Simulation summary

mBEEF predicts that RuW (Pm-3m, no. 221) has a magnetic moment of 0.47 Bohr magnetons per atom.

LDA predicts that SnU (I41/amd, no. 141) has a magnetic moment of 1.10 Bohr magnetons per atom.

TM gives Mn6BGe2 (P-62m) (+1.5% uniaxial strain along [11-20]) a magnetic moment of 1.91 Bohr magnetons per atom.

r²SCAN+rVV10 gives Mn2Fe3 (I4/mmm, no. 139) a magnetic moment of 1.83 Bohr magnetons per atom.

SOGGA predicts that Al2FeV3C2 (P3m1, no. 156) (biaxially strained by +1% in the (0001) plane) has a magnetic moment of 0.23 Bohr magnetons per atom.

r2SCAN gives Co2Ta (Fd-3m, no. 227) (under biaxial strain of +1.5% in the (001) plane, other dimensions fixed) a magnetic moment of 1.06 Bohr magnetons per atom.

B1WC predicts that ReCaF6 (R-3, no. 148) has a magnetic moment of 0.38 Bohr magnetons per atom.

PBEsol+SOC gives Pt3Co (I4/mmm, no. 139) a magnetic moment of 0.64 Bohr magnetons per atom. As measured, Co0.25Pt0.75 (Pm-3m) has a saturation moment per atom of 0.61 μB.

BLYP predicts that Co4IrZr (F-43m, no. 216) (+1.5% [001] uniaxial strain) has a magnetic moment of 1.00 Bohr magnetons per atom.

HSE06 predicts that Ba2MnP2O8 (C2/m) (+1.6% biaxial strain in the (001) plane) has a magnetic moment of 0.38 Bohr magnetons per atom.

PBEsol gives Mn3VSe6 (R-3, no. 148) a magnetic moment of 0.91 Bohr magnetons per atom.

PBEsol gives trirutile VTa2O6 (under biaxial strain of +2% in the (100) plane, other dimensions fixed) (remark: not the ground state) a magnetic moment of 0.33 Bohr magnetons per atom.

r2SCAN predicts that GaRuF6 (R-3, no. 148) has a magnetic moment of 0.12 Bohr magnetons per atom.

PBEsol gives Fe6B3N2 (R-3m) (at 6 GPa) a magnetic moment of 0.37 Bohr magnetons per atom.

r²SCAN+rVV10 predicts that RuLa2LiO6 (P21/c, no. 14) has a magnetic moment of 0.30 Bohr magnetons per atom.

r2SCAN predicts that Ni2PtFe5 (I4/mmm, no. 139) has a magnetic moment of 2.06 Bohr magnetons per atom.

PBEsol predicts that Fe2Ru9Cu (P4/mmm) (+1.5% biaxial strain in the (001) plane) has a magnetic moment of 0.09 Bohr magnetons per atom.

LAK gives V3Nb3Ge2Si (P-62m) (spins ferromagnetic) a magnetic moment of 0.43 Bohr magnetons per atom.

r²SCAN+rVV10 gives Zr3VSe5Te3 (P3m1, no. 156) a magnetic moment of 0.10 Bohr magnetons per atom.

WC predicts that ZnRuCa2O6 (I4/m, no. 87) has a magnetic moment of 0.20 Bohr magnetons per atom.

LDA predicts that Mn3Ge (P63/mmc, no. 194) (8 GPa) has a magnetic moment of 0.86 Bohr magnetons per atom. As measured, Mn3Ge (D0_22, I4/mmm) at ambient pressure has a saturation moment per atom of 0.23 μB (298 K, composition Mn3.4Ge).

vdW-DF-cx predicts that Ir2VAl (Fm-3m) has a magnetic moment of 0.44 Bohr magnetons per atom.

PBEsol gives BiCrTe2 (R-3m, no. 166) a magnetic moment of 0.00 Bohr magnetons per atom.

LDA gives MnLaGe (Pmmn, no. 59) (AFM ↑↓↑↓) a magnetic moment of 0.00 Bohr magnetons per atom.

HISS gives Co3SrB (Imma, no. 74) (remark: doubtful: it relaxed to a cell whose proportions differ from the given one's by over 8%) a magnetic moment of 1.02 Bohr magnetons per atom.

AM05 predicts that InGaFe6 (P4/mmm, no. 123) has a magnetic moment of 1.74 Bohr magnetons per atom.

LDA predicts that NpCuSbO (P4/nmm) has a magnetic moment of 0.81 Bohr magnetons per atom.

r2SCAN gives NiPt5Fe6 (Immm, no. 71) (biaxially strained by +1% in the (100) plane) a magnetic moment of 1.78 Bohr magnetons per atom.

PBEsol+U gives VNi2PO7 (Cm, no. 8) (ferromagnetic alignment) a magnetic moment of 0.36 Bohr magnetons per atom.

WC gives V3TaTi2C4 (P-3m1, no. 164) a magnetic moment of 0.18 Bohr magnetons per atom.

LDA predicts that NbCr3Ag2S8 (R-3m, no. 166) (uud spin arrangement) has a magnetic moment of 0.20 Bohr magnetons per atom.

PBEsol predicts that Al2PtRh2IrMn2 (P-4m2, no. 115) has a magnetic moment of 1.11 Bohr magnetons per atom.